Calculated properties

| formula | space group | functional | cell volume per atom [Å³ per atom] | measured |
|---|---|---|---|---|
| MnP-type iridium monosilicide | Pnma, orthorhombic | rVV10 | 14.8 | volume = 13.99 Å³/atom (diffraction) |